r²SCAN run on monoclinic Au2Mg5 (C2/c) finished: mean Bader basin volume (Mg) = 8.2 Å³, mean Bader basin volume (Au) = 50.5 Å³
r²SCAN run on trigonal PtPdMnO6 (P-31c) finished: field gradient Vzz (Mn) = 0.75 ×10²¹ V/m², field gradient's asymmetry (Mn) = 0.06, quadrupole coupling size (Mn) = 5.96 MHz, highest NQR line (Mn) = 1.79 MHz, field gradient Vzz (O) = -15.3 ×10²¹ V/m², field gradient's asymmetry (O) = 0.17
r²SCAN run on trigonal CsPmS2O8 (P-3) finished: volume = 19 Å³/atom
r²SCAN+rVV10 run on monoclinic HfKPS5 (C2/m) finished: nearest neighbours (P–S) = 1.98 Å, nearest neighbours (Hf–S) = 2.42 Å, nearest neighbours (K–S) = 3.18 Å
r²SCAN+rVV10 shifted to the HSE06 gap run on C6H8N4 (Pna21) finished: computed onset above band gap = 0.07 eV, onset of direct absorption at 10 per μm = 2.53 eV, direct absorption at 589 nm = 0.00 per μm, efficiency of an ideal solar cell 0.5 μm thick by direct absorption = 18.1 %
r²SCAN+U+rVV10 shifted to the HSE06 gap run on monoclinic VCdTlBr6 (C2) finished: refractive index at 589 nm (at 39° from a) = 2.13, refractive index at 589 nm (along b) = 2.21, refractive index at 589 nm (at 40° from c) = 2.30
HSE run on monoclinic MnNiY2O6 (C2/m) finished: sizes of the largest moments within atomic spheres (Mn) = 2.70 μB, sizes of the largest moments within atomic spheres (Ni) = 1.66 μB; vs observed: MnNiY2O6 (P21/c): ordered moment = 3.12 μB (for Mn, 10 K, neutron powder diffraction), ordered moment = 1.77 μB (for Ni, 10 K, neutron powder diffraction)
r²SCAN run on Ti2V5Mo2 (C2/m) finished: resistivity times mean free path along worst axis = 21.8 ×10⁻¹⁶ Ω m²